Simulation summary

Q: What does GGA-PBEsol give for trigonal Al5BN6 (space group P31m) (+1% uniaxial strain along [0001])?
A: The lowest optical phonon at the zone centre (negative if imaginary) is 249.9 cm⁻¹, the mean lattice thermal conductivity at 300 K is 116.8 W/(m K), the lattice thermal conductivity across the c axis at 300 K is 114.0 W/(m K), the lattice thermal conductivity along the c axis at 300 K is 122.5 W/(m K) and the mean lattice thermal conductivity at 300 K with a single isotope of each element is 117.4 W/(m K).

Task: estimate the vdW-DF result for tetragonal ordered Sn0.5Si0.5P (space group I-42d).
Answer: volume 24.0 Å³ per atom

Q: What does HSE06 give for cubic Cs2NaAlBr6 (space group Fm-3m) (remark: without LO-TO splitting)?
A: The top optical phonon is 277 cm⁻¹.

Task: estimate the GGA-PBEsol result for monoclinic BaSrSnTe3 (space group C2/m).
Answer: mean distance from Ba to its 6 nearest neighbours 3.413 Å and mean distance from Sr to its 6 nearest neighbours 3.323 Å

Q: What does r²SCAN give for Zn4InGaO7 (space group P63/mmc) (+1.2% biaxial strain in the (0001) plane)?
A: The static permittivity is 10.5.

Q: What does BEEF-vdW give for trigonal Mn2Al2Ge (space group P-3m1)?
A: The density of states within about 0.2 eV of the Fermi level is 0.600 states/eV per atom, the spin polarisation near the Fermi level is 5.65 % and the largest spin moment on one atom is 2.073 μB.

Task: estimate the GAM result for cubic Ni2AuSn (space group Fm-3m).
Answer: energy of formation -0.25 eV per atom

Task: estimate the r2SCAN+SOC result for CdPdAu6 (space group I4/mmm) (at 6 GPa).
Answer: density of states within about 0.2 eV of the Fermi level 0.291 states/eV per atom

Task: estimate the GGA-PBEsol result for MgTl2SeSTe2 (space group P1).
Answer: transverse speed of sound in a polycrystal 1.404 km/s and elastic Debye temperature 148.2 K

Task: estimate the WC result for monoclinic HfVSi2O7 (space group C2) (remark: doubtful: it includes the strain energy of another functional's geometry).
Answer: energy of formation -2.74 eV per atom

Q: What does GGA-PBEsol give for monoclinic NiV2Te4 (space group C2/m)?
A: The volume is 20.2 Å³ per atom.

Task: estimate the evGW0@r2SCAN result for orthorhombic AgC2N3 (space group Cmcm).
Answer: calculated smallest direct gap 5.117 eV

Task: estimate the HSE06 result for monoclinic ordered Ga1.5Al0.5NP (space group Cm) (+1.5% uniaxial strain along [010]).
Answer: calculated band gap 0.93 eV

Q: What does r2SCAN+SOC give for trigonal Ti5TaAl2C4 (space group P3m1)?
A: The energy of formation is -0.90 eV per atom.

Task: estimate the BLYP result for tetragonal Ag2HgSiTe4 (space group I-42m).
Answer: calculated band gap 0.00 eV

Task: estimate the r2SCAN+rVV10 result for hexagonal BN (space group P-6m2) (remark: without LO-TO splitting).
Answer: top optical phonon 1375 cm⁻¹
In the lab, BN (hexagonal, AA' stacking, P63/mmc) shows a highest zone-centre phonon of 1367 cm⁻¹ (infrared spectroscopy).

Q: What does BLYP give for Ge2N2O (space group Cmc21) (-1% uniaxial strain along [010])?
A: The volume is 14.7 Å³ per atom.
In experiments on unstrained Ge2N2O (Cmc21), the volume is 13.68 Å³/atom (diffraction).

Q: What does GGA-PBEsol give for orthorhombic Rb2AuCl (space group Cmcm) (remark: doubtful: the gap is so narrow that the bands may be inverted)?
A: The hole mass (harmonic mean over directions) is 0.693 m_e.

Task: estimate the HSE03 result for tetragonal LaMnFeGe2 (space group I-4m2).
Answer: net moment 1.40 μB per atom

Q: What does PBEsol+D3(BJ) give for trigonal Ga3P2As (space group P3m1) (+3% biaxial strain in the (0001) plane, other dimensions held)?
A: The energy relative to the unstrained cell is 23.24 meV/atom and the mean in-plane stress, positive in tension is 5.574 GPa.

Task: estimate the GGA-PBEsol result for Ti3MoAl2 (space group P-3m1).
Answer: density of states within about 0.2 eV of the Fermi level 0.448 states/eV per atom, shear modulus (Hill average) 70.07 GPa, Young's modulus (Hill average) 181.3 GPa, elastic constant C11 257.4 GPa, elastic constant C12 113.8 GPa and elastic constant C13 75.72 GPa

Q: What does HSE06 give for Ta6NiPt (space group Pm-3)?
A: The energy of formation is -0.28 eV per atom.

Task: estimate the HSE06 result for rhombohedral ZnSiS3 (space group R-3).
Answer: energy of formation -0.62 eV per atom

Task: estimate the SevenNet-l3i5 (machine-learned potential) result for rhombohedral ordered MgHf0.5Ti0.5O3 (space group R3).
Answer: shear modulus (Hill average) 79.57 GPa, Young's modulus (Hill average) 205.1 GPa, highest zone-centre vibration of the computed cell 744.3 cm⁻¹, energy of mixing from MgTiO3 and MgHfO3 in the R3c structure 13.60 meV/atom, Poisson's ratio (Hill average) 0.289 and longitudinal speed of sound in a polycrystal 6.921 km/s